Calculated properties

| Crystal | Symmetry | Case | Theory | Remark | Result | observed |
|---|---|---|---|---|---|---|
| Ti6TaSiC4 | P-6m2 | - | r2SCAN meta-GGA | - | lattice constant a 3.044 Å; lattice constant c 18.66 Å | - |
| Rh3Ni | Pm-3m | - | r2SCAN meta-GGA | - | lattice constant a 3.744 Å | - |
| Ni7Sn8 | P2/m | - | r2SCAN meta-GGA | - | lattice constant a 5.177 Å; lattice constant b 4.069 Å; lattice constant c 12.34 Å | - |
| Hf2Nb2TiC5 | R-3m | substitutional Zr on the Hf site, 16.7% Zr doping | r2SCAN meta-GGA | - | lattice constant a 3.199 Å; lattice constant c 39.10 Å; mean distance from the doped site to its 6 nearest neighbours 2.308 Å; change in volume per atom 0.334 % | - |
| In2Ga3PAs4 | Cm | substitutional Cd on the In site (next to 3 As and 1 P), substituted fraction x = 1/6 | r2SCAN meta-GGA | - | lattice constant a 13.66 Å; lattice constant b 4.065 Å; lattice constant c 10.03 Å; mean distance from the doped site to its 4 nearest neighbours 2.592 Å; change in volume per atom -0.299 % | - |
| Pb2CdSnSe4 | P2/m | - | r2SCAN meta-GGA | - | lattice constant a 7.353 Å; lattice constant b 4.254 Å; lattice constant c 7.393 Å | - |
| PtIn2 | Fm-3m | Ta substituting for Pt, 1 in 8 | r2SCAN meta-GGA | - | lattice constant a 6.446 Å; mean distance from the doped site to its 8 nearest neighbours 2.853 Å; change in volume per atom 1.994 % | - |
| Sc4Sb3Te | Cmmm | substitutional In on the Sc site (next to 5 Sb and 1 Te), substituted fraction x = 1/16 | r2SCAN meta-GGA | - | lattice constant a 8.374 Å; lattice constant b 11.82 Å; lattice constant c 4.185 Å; mean distance from the doped site to its 6 nearest neighbours 3.024 Å; change in volume per atom 1.695 % | - |
| Ge3PO4F3 | P1 | substitutional S on the O site (site 3 of 4), 25% S doping | DFT (PBEsol) | - | lattice constant a 4.638 Å; lattice constant b 7.494 Å; lattice constant c 7.011 Å; mean distance from the doped site to its nearest neighbour 2.032 Å; change in volume per atom 4.766 % | - |
| Ba4SbBiO | I4mm | substitutional S on the Sb site, substituted fraction x = 1/5 | r2SCAN meta-GGA | - | lattice constant a 5.242 Å; lattice constant c 18.74 Å; mean distance from the doped site to its 9 nearest neighbours 3.617 Å; change in volume per atom -1.611 % | - |
| Ag4Cu5 | Cm | substitutional Pd on the Cu site (site 2 of 5), substituted fraction x = 1/20 | r2SCAN meta-GGA | - | lattice constant a 4.014 Å; lattice constant b 3.997 Å; lattice constant c 16.01 Å; mean distance from the doped site to its 13 nearest neighbours 2.729 Å; change in volume per atom 0.744 % | - |
| Zr5W | P-1 | - | r2SCAN meta-GGA | - | lattice constant a 3.429 Å; lattice constant b 5.824 Å; lattice constant c 7.333 Å; density 8.097 g/cm³; mean distance to the nearest neighbour 2.891 Å; mean distance from W to its 8 nearest neighbours 2.863 Å | - |
| Be2Y2SiO7 | P-421m | - | HSE06 hybrid DFT | - | lattice constant a 7.273 Å; lattice constant c 4.750 Å; density 4.440 g/cm³; mean distance to the nearest neighbour 1.706 Å; shortest distance between two atoms 1.560 Å | a = 7.283, c = 4.755 Å (X-ray diffraction), density = 4280 kg/m³ |
| Sr3Fe2GaO9 | P-3m1 | - | r2SCAN meta-GGA | - | lattice constant a 5.412 Å; lattice constant c 6.637 Å | - |
| Nb3W4Mo4 | - | film, in (100) orientation,, ~14 Å thick, indexed on the ordered crystal's axes | DFT (PBEsol) | - | lattice constant a 2.747 Å; lattice constant b 4.482 Å; mean distance to the nearest neighbour 2.660 Å; height between the outermost atoms 12.63 Å | - |
| Mo4BSi | P4/mcc | - | r2SCAN meta-GGA | - | lattice constant a 5.727 Å; lattice constant c 4.853 Å; density 8.822 g/cm³; mean distance to the nearest neighbour 2.381 Å; shortest distance between two atoms 2.372 Å | - |
| In18Ga6SbSe23 | P31m | - | r2SCAN+D3(BJ) | - | lattice constant a 6.885 Å; lattice constant c 33.31 Å | - |
| Y2ScGe2 | P4/mbm | - | r2SCAN meta-GGA | - | lattice constant a 7.331 Å; lattice constant c 4.265 Å; density 5.331 g/cm³; mean distance to the nearest neighbour 2.826 Å; shortest distance between two atoms 2.664 Å | - |
| Sr2RhPtN | P4/mmm | substitutional O on the N site, 16.7% O doping | r2SCAN meta-GGA | - | lattice constant a 5.320 Å; lattice constant c 3.754 Å; mean distance from the doped site to its 2 nearest neighbours 1.990 Å; change in volume per atom -0.331 % | - |
| Ti2GaN | P63/mmc | Fe substituting for Ga, 1 in 8 | DFT (PBEsol) | - | lattice constant a 2.971 Å; lattice constant c 13.16 Å; mean distance from the doped site to its 12 nearest neighbours 2.846 Å; change in volume per atom -0.672 % | - |
| ordered In0.375Al0.625P | R3m | substitutional Ti on the Al site (site 4 of 5), substituted fraction x = 1/20 | r2SCAN meta-GGA | - | lattice constant a 3.990 Å; lattice constant c 78.26 Å; mean distance from the doped site to its 4 nearest neighbours 2.452 Å; change in volume per atom 0.350 % | - |
| In2Ga5P3Sb4 | R3m | Ge substituting for Sb (site 1 of 4), 25% Ge | r2SCAN meta-GGA | - | lattice constant a 4.163 Å; lattice constant c 72.29 Å; mean distance from the doped site to its 4 nearest neighbours 2.509 Å; change in volume per atom -3.047 % | - |
| Ba5In2Sn | Fmmm | substitutional Zn on the Sn site, substituted fraction x = 1/4 | r2SCAN meta-GGA | - | lattice constant a 12.64 Å; lattice constant b 12.86 Å; lattice constant c 17.50 Å; mean distance from the doped site to its 8 nearest neighbours 3.777 Å; change in volume per atom -0.064 % | - |
| Pd5Au2Ag | Pbam | Li substituting for Ag, 1 in 4 | r2SCAN meta-GGA | - | lattice constant a 5.633 Å; lattice constant b 11.27 Å; lattice constant c 3.952 Å; mean distance from the doped site to its 12 nearest neighbours 2.785 Å; change in volume per atom -0.819 % | - |
| Hf2GaC | R3m | - | r2SCAN meta-GGA | - | lattice constant a 3.266 Å; lattice constant c 21.11 Å | - |
| PdNi2Sn | P4/mmm | substitutional Ag on the Pd site, substituted fraction x = 1/8 | r2SCAN meta-GGA | - | lattice constant a 3.867 Å; lattice constant c 3.698 Å; mean distance from the doped site to its 12 nearest neighbours 2.713 Å; change in volume per atom 0.529 % | - |
| MgYScAl | F-43m | substitutional Hf on the Y site, substituted fraction x = 1/8 | r2SCAN meta-GGA | - | lattice constant a 7.109 Å; mean distance from the doped site to its 8 nearest neighbours 2.996 Å; change in volume per atom -1.674 % | - |
| HfTiGe | P-62m | - | r2SCAN meta-GGA | - | lattice constant a 7.047 Å; lattice constant c 3.688 Å; density 9.391 g/cm³; mean distance to the nearest neighbour 2.673 Å; mean distance from Ti to its 4 nearest neighbours 2.621 Å | - |
| PdIn | Pm-3m | Hf substituting for In, 1 in 16 | r2SCAN meta-GGA | - | lattice constant a 3.270 Å; mean distance from the doped site to its 8 nearest neighbours 2.774 Å; change in volume per atom 0.373 % | - |
| Fe4RhNi3 | Pmma | substitutional Pd on the Rh site, substituted fraction x = 1/4 | r2SCAN meta-GGA | doubtful: the cells may differ in a second way, such as a distortion that only some of them made, so their differences needn't come from the stated change | lattice constant a 8.360 Å; lattice constant b 5.193 Å; lattice constant c 4.360 Å; mean distance from the doped site to its 12 nearest neighbours 2.576 Å | - |
| ZrCuSiP | P4/nmm | - | r2SCAN meta-GGA | - | lattice constant a 3.578 Å; lattice constant c 9.505 Å | a = 3.567, c = 9.446 Å |
| trilithium arsenide (Li3As) | P6_3/mmc | - | r2SCAN meta-GGA | - | lattice constant a 4.342 Å; lattice constant c 7.766 Å | a = 4.396 Å (Na3As type) |